LDA gives lead hexafluorozirconate (PbZrF6) [Fm-3m, cubic] a calculated band gap of 5.44 eV.

When CsAu (Pm-3m) is measured, the volume is 38.71 Å³/atom (diffraction). HSE06 predicts that CsAu [Fm-3m] has a volume per atom of 51.5 Å³/atom.

optB86b-vdW predicts that NiCu2In [P4/mmm] (on the lattice of NiCu2Al) has a calculated band gap of 0.00 eV.

HSE06 gives YAgHfS4 [Imma, orthorhombic] a calculated band gap of 1.65 eV.

MACE-MPA-0 (machine-learned potential) gives Cu2CdGeS2Te2 [C2, monoclinic] a volume per atom of 24.8 Å³/atom.

SevenNet-0 (machine-learned potential) gives BaCaAs2 [P-6m2, hexagonal] a Hill-averaged shear modulus G_H of 16.72 GPa, a Hill Young's modulus E_H of 43.64 GPa, a second-order elastic constant C11 of 59.42 GPa, a second-order elastic constant C12 of 27.62 GPa, a second-order elastic constant C13 of 26.37 GPa and a second-order elastic constant C33 of 56.08 GPa.

LDA predicts that LaScCu2Ga2 [P-3m1, trigonal] (3 GPa) has a D(E) averaged from about 0.2 eV below to about 0.2 eV above E_F of 0.701 states/eV per atom.

BEEF-vdW predicts that Hg3STe2 [Imm2, orthorhombic] (at the lattice parameters of Cd3STe2) has a calculated band gap of 0.00 eV.

MN15-L gives Mg4TaNbN6 [C2, monoclinic] a hole effective mass (harmonic mean over directions) of 0.597 m_0.

HSE06 predicts that Cs2Al2P2S [C2/m, monoclinic] (-1% isotropic strain within the (001) plane) has a longest Cs bond length in the first coordination shell of 3.375 Å and a relative change in the (001) interplanar spacing of 0.652 %.

LDA predicts that ZnAlBTe4 [I-4, tetragonal] has a lowest zone-center optical phonon frequency (negative if imaginary) of 66.09 cm⁻¹.

MACE-MPA-0 (machine-learned potential) gives BaLaNb2O6 [P4/mmm] a formation energy per atom of -2.90 eV per atom.